NdYO4 (space group Cm) / r²SCAN / bulk modulus B: 148 GPa
TaHf6N7 (space group R-3) / r²SCAN / bulk modulus B: 289 GPa
MnNi4O5 (space group I4/m) / r²SCAN+U / elastic shear modulus: 98 GPa / Young's modulus of elasticity: 252 GPa
HgMgO2 (space group R-3m) / HSE / calculated VBM–CBM gap: 3.15 eV
Al3Cu2Pr (space group P6/mmm) / GGA-PBEsol / average volume per atom: 17.0 Å3/atom
PdAg2O3 (space group P63cm) / strained cells' stresses (r²SCAN) / longitudinal (P-wave) modulus fed into AMSET: 148 GPa
CuLa2SbSe5 (space group Ima2) / r²SCAN+rVV10 / heat of formation: -1.41 eV per atom
SrAs2 (space group P21/c), temperature: 300 / self-consistent phonons (a learned potential corrected by r²SCAN+rVV10, on DFT's structure as the potential relaxed it when warm) / lowest static phonon frequency in the supercell at 300 K (SCPH, r2SCAN-corrected potential): 16 cm^-1 / static ω of the softest cell-doubling phonon (T = 300 K, SCPH, r²SCAN-corrected ML potential): 16 cm^-1 / static frequency of the lowest-lying zone-centre optic mode at 300 K by SCPH with an interatomic potential corrected to the r2SCAN level: 19 cm^-1 / static frequency of the lowest zone-center optical phonon, if polar, at 300 K (SCPH, r2SCAN-corrected potential): 19 cm^-1 / degree of anharmonicity at 300 K (SCPH, machine-learned potential corrected to r2SCAN+rVV10): 0.26 / vibrational free energy F_vib at T = 300 K (SCPH, r²SCAN-corrected ML potential): -47.0 meV atom⁻¹
AuCu9Ca2 (space group P-6m2) / r²SCAN / heat of formation: -0.17 eV per atom
Ba3GeO (space group Pm-3m) / r²SCAN+rVV10 / volumetric mass density: 5.44 g/cm³ / ΔE vs. competing phases: 35 meV atom⁻¹ / atomization energy per atom: 4.23 eV per atom / D(E_F): 0.02 per eV per atom
TiS3 (space group P21/m), temperature: 600, bands: hse06, doping: 21 / Boltzmann transport with scattering in proportion to the density of states (r²SCAN's bands fitted to HSE06's, with spin-orbit coupling) / Seebeck coefficient at 600 K and an electron concentration of 10²¹ cm⁻³ with a scattering rate proportional to the density of states: -22 μV K⁻¹ / thermopower at 600 K for hole doping of 10²¹ cm⁻³ in the DOS scattering model: 28 μV K⁻¹
NiPd3Cu4 (space group Im-3m) / r²SCAN / volumetric mass density: 10.25 g/cm³ / ΔE vs. competing phases: 71 meV atom⁻¹ / atomization energy per atom: 4.10 eV per atom / D(E_F): 0.46 per eV per atom
InSe2 (space group C2/m) / DD-RSH-CAM with spin-orbit coupling / calculated VBM–CBM gap: 1.02 eV
Ca2H2Te (space group I4/mmm), (101) surface / r²SCAN (remark: perhaps lowered by a distortion) / surface energy per unit area: 0.59 J/m²
PdLi2H6 (space group Fm-3m), carriers: electrons, per-atom: 0.1 / r²SCAN / r2SCAN superconducting T_c for n-type doping of 0.1 electrons/atom: 91.3 K / superconducting T_c from an anisotropic r2SCAN calculation with 0.1 extra electrons/atom: 100.2 K / EPC constant λ at an n-type doping level of 0.1 electrons/atom (r2SCAN): 5.11 / logarithmic average phonon frequency ω_log at a doping of 0.1 electrons per atom in r2SCAN: 15.6 meV
AuSr2O3 (space group Cmcm) / r²SCAN+rVV10 / calculated VBM–CBM gap: 2.19 eV
MoO3-II (space group P21/m), temperature: 300 / r²SCAN+D4 / r2SCAN-BTE phonon thermal conductivity at 300 K, maximised over all directions: 12.44 W/m·K / direction-averaged phonon thermal conductivity of the isotopically pure crystal at 300 K from the Boltzmann transport equation with r2SCAN: 8.21 W/m·K / four-phonon (4ph) share of scattering among the phonons responsible for heat transport at 300 K from the Peierls–Boltzmann equation in r2SCAN: 11.3 % / phonon mean free path at 50% cumulative lattice thermal conductivity at 300 K (BTE, r2SCAN): 15.4 nm / κ_lat along the a axis at 300 K from the phonon Boltzmann equation in r2SCAN: 9.45 W/m·K / b-axis κ_l at T = 300 K obtained by solving the BTE with the r²SCAN functional: 12.44 W/m·K
In2Ba6KO6 (space group I4/mmm) / GGA-PBEsol / heat of formation: -2.05 eV per atom
AuAg3Sb4Te4 (space group Pc), temperature: 600, bands: hse06, carriers: holes, doping: 19 / phonons at Γ and the response to a field (r²SCAN+rVV10) / static dielectric constant ε_s (AMSET input): 33.6 / effective polar optical phonon energy: 12 meV
sodium yttrium bromide (Na3YBr6) (space group P21/c) / DD-r²SCANH with spin-orbit coupling / calculated VBM–CBM gap: 7.04 eV
Sn3PbO8 (space group P2/m), (20-1) surface / r²SCAN+rVV10 / surface energy per unit area: 1.42 J/m²
Sc9Ti4N14 (space group P-1) / r²SCAN / elastic shear modulus: 160 GPa / Young's modulus of elasticity: 382 GPa
KNbO2 (space group P63/mmc) / r²SCAN+rVV10 / net magnetization: 0.00 Bohr magnetons per atom
Zn9Cd3Tl8Te16 (space group P2) / r²SCAN / net magnetization: 0.00 Bohr magnetons per atom
V3TlO8 (space group P21/m) / r²SCAN / average volume per atom: 14.1 Å3/atom [experimental value: volume = 13.55 Å³/atom (diffraction)]
Ga2Ag2TeS3 (space group C2) / r²SCAN / c-axis lattice thermal conductivity at 300 K from the Boltzmann transport equation with r2SCAN: 0.72 W/m·K
RhTi5Sb3 (space group P63/mcm), (11-22) surface / GGA-PBEsol / work function φ: 4.06 eV
LuCuZn2Te4 (space group R3m) / r²SCAN+rVV10 / elastic shear modulus: 20 GPa / Young's modulus of elasticity: 53 GPa
thallous sulfide (Tl2S) (space group P63/mmc) / HSE06+D3 / heat of formation: -0.32 eV per atom [experimental value: Tl2S (R-3): formation enthalpy = -97.1 kJ/mol, or -0.335 eV/atom (298 K)]
YLuRbSbO6 (space group C2) / r²SCAN / calculated VBM–CBM gap: 3.70 eV
Al2GeTe (space group I-42d), temperature: 300 / r²SCAN+rVV10 / c-axis lattice thermal conductivity at 300 K from the Boltzmann transport equation with r2SCAN: 21.21 W/m·K
Pb4Sn2TaAsO13 (space group Pc) / r²SCAN / elastic shear modulus: 78 GPa / Young's modulus of elasticity: 198 GPa